First-principles data

Sc3Ga2N5 (C2/m), -2.25% biaxial strain in the (001) plane; WC; calculated lowest direct band-gap energy E_dir: 1.387 eV
monoclinic Ga4CaO7 (C2/c); HSE06@PBE; calculated lowest direct band-gap energy E_dir: 4.179 eV
Y3AlO6 (R3), -2.4% uniaxial strain along [11-20]; HSE06@PBE; calculated lowest direct band-gap energy E_dir: 6.617 eV
trigonal ordered CdSe0.5Te0.5 (P3m1), ε_biax = +2.25% in the (0001) plane; HSE06@PBE; calculated lowest direct band-gap energy E_dir: 0.864 eV
rhombohedral ordered Mo0.25W0.75S2 (R3m), ε_biax = -1.5% in the (0001) plane; GFN1-xTB (tight binding); calculated lowest direct band-gap energy E_dir: 1.958 eV [observed: Mo0.25W0.75S2 (alloy, P63/mmc): band gap 2.27 eV (1 layer, 300 K, scanning tunnelling spectroscopy)]
SrCaTi2O6 (Cmmm); HSE03; calculated lowest direct band-gap energy E_dir: 3.439 eV
orthorhombic GeSiCSn (Pmn21), ε_[001] = -2%, uniaxial; HSE06 hybrid DFT; calculated lowest direct band-gap energy E_dir: 0.782 eV
TiSO5 (Pnma), at 4.5 GPa; PBEsol0; calculated lowest direct band-gap energy E_dir: 4.481 eV